Computed values

Compound, Space group, Method, High-frequency dielectric constant, measured
germanium(II) sulfide, Cmcm, DFT (r2SCAN), 19.21, GeS (Pnma): electronic permittivity = 14.8 (along c)
Pb3(AsO4)2, R-3m, DFT (r2SCAN), 4.79, -
tetradymite-type Bi2Te2Se, -, DFT (r2SCAN), 19.92, -
Tl2BiIBr4, Pnma, DFT (r2SCAN), 5.72, -